DFT results

| Compound | Symmetry | Case | Method | Remark | Result | experimental value |
|---|---|---|---|---|---|---|
| MnP₂O₇ | P6₃/m | spins alternating (0001) planes | PBEsol | - | largest spin moment on one atom 2.353 μB; energy relative to the ferromagnetic start 0.07 meV per Mn atom | - |
| Mn2SbBr | P3m1 | - | rVV10 | doubtful: differences from other cells or methods may come from unequal k-meshes, smearings or other settings | largest spin moment on one atom 3.394 μB | - |
| chromium copper oxide Cr₉Cu₃O₁₆ | C2 | - | PBE+U | - | largest spin moment on one atom 3.070 μB | - |
| manganese telluride (MnTe) | P6₃/mmc | at 3 GPa | r²SCAN | - | largest spin moment on one atom 4.241 μB | MnTe (NiAs type, P63/mmc) at ambient pressure: ordered moment = 5 μB (for Mn) |
| calcium manganese oxide CaMn₂O₄ | I4₁/a | - | r²SCAN | not the ground state | largest spin moment on one atom 3.677 μB | CaMn2O4 (orthorhombic, Pbcm): ordered moment = 3.6 μB (for Mn, 4.2 K) |
| sodium barium orthovanadate (NaBaVO₄) | P3m1 | - | PBE+U | - | largest spin moment on one atom 0.000 μB | - |
| MnHfO₂Br₂ | Pmm2 | +2.4% uniaxial strain along [010] | vdW-DF-C09 | - | largest spin moment on one atom 4.484 μB | - |
| europium palladium germanide EuPd₂Ge₂ | P4/nmm | +0.75% biaxial strain in the (110) plane | PBE | - | largest spin moment on one atom 6.490 μB; energy relative to the unstrained cell 0.659 meV/atom; mean in-plane stress, positive in tension 0.786 GPa | - |
| thorium cobalt germanide ThCo₂Ge₂ | P4/nmm | spins ferromagnetic | LDA | doubtful | largest spin moment on one atom 0.037 μB | - |
| intermetallic Gd₂Co₃Sn₅ | Ibam | - | PBE+U | - | largest spin moment on one atom 6.930 μB | - |
| cesium nickel chloride (CsNiCl₃) | P6₃/mmc | - | PBEsol | - | largest spin moment on one atom 1.443 μB | ordered moment = 0.9 μB (for Ni, neutron diffraction) |
| lanthanum manganese iron oxide La₂MnFeO₆ | P4/mmm | at 5 GPa | HSE06 | doubtful | largest spin moment on one atom 3.851 μB | - |
| vanadium(II) chloride (VCl₂) | C2/m | +3% shear strain between [010] and [001] | LDA | - | largest spin moment on one atom 2.739 μB; energy relative to the unstrained cell 0.655 meV/atom; shear stress 0.378 GPa | - |
| Ge2MoCrTe6 | - | sheet | r²SCAN | - | largest spin moment on one atom 3.086 μB | - |
| manganese iron fluoride MnFeF₄ | Cmmm | - | HSE06 | - | largest spin moment on one atom 4.223 μB | - |
| intermetallic Fe₄Pd₇Cu₁₇ | P4/mmm | - | PBE | - | largest spin moment on one atom 2.850 μB | - |
| lithium chromium oxide (LiCrO₂) | C2/m | - | LDA+U | - | largest spin moment on one atom 2.829 μB | LiCrO2 (R-3m): ordered moment = 2.68 μB (for Cr, neutron diffraction) |
| magnesium gadolinium aluminum sulfide MgGd₃AlS₇ | P6₃ | - | PBE+U | - | largest spin moment on one atom 6.860 μB | - |
| LiCrGe2O6 | C2/c | - | r²SCAN | - | largest spin moment on one atom 2.870 μB | LiCrGe2O6 (monoclinic pyroxene, low-temperature, P21/c): ordered moment = 2.33 μB (powder, for Cr, neutron diffraction) |
| hafnium vanadium sulfide HfVS₄ | - | 2D sheet | HSE06 | - | largest spin moment on one atom 1.421 μB | - |
| CrBr2 | P42/mnm | - | HSE06 | - | largest spin moment on one atom 3.813 μB | - |
| Ge₂VAsS₅ | P3m1 | on the lattice of Ge2VSbS5 | r²SCAN | - | largest spin moment on one atom 1.938 μB | - |
| Cu3Mn4BiO12 | Im-3 | - | r²SCAN | - | largest spin moment on one atom 3.420 μB | - |
| ordered Cr₂S₁.₅Se₁.₅ | R3 | - | PBE | - | largest spin moment on one atom 3.170 μB | - |
| CdPb3Cu2O6 | P4mm | on the lattice of CdSn3Cu2O6 | rev-vdW-DF2 | doubtful | largest spin moment on one atom 0.110 μB | - |
| HfNbV2O8 | C2/m | +1.2% biaxial strain in the (100) plane | RPBE | - | largest spin moment on one atom 1.466 μB | - |
| cadmium manganese telluride CdMnTe₂ | Cmmm | -2% biaxial strain in the (100) plane | PBE+rVV10L+U | - | largest spin moment on one atom 4.515 μB | - |
| manganese carbonate (MnCO₃) | R3̄c | at 5 GPa | PBEsol | - | largest spin moment on one atom 4.483 μB | MnCO3 (calcite, R-3c) at ambient pressure: ordered moment = 5 μB (for Mn) |
| strontium manganese silicide Sr₃Mn₆Si₂ | I4̄2m | - | PBE | - | largest spin moment on one atom 3.350 μB | - |
| dwornikite (H₂NiSO₅) | - | - | HSE06 | - | largest spin moment on one atom 1.770 μB | - |
| Bi2FeAlO6 | R3 | -1.2% uniaxial strain along [1-100] | HSE06 | not the ground state | largest spin moment on one atom 4.195 μB | - |
| westerveldite (iron arsenide) | - | - | r²SCAN | - | largest spin moment on one atom 1.892 μB | ordered moment = 0.51 μB (MnP type, for Fe, double helix) |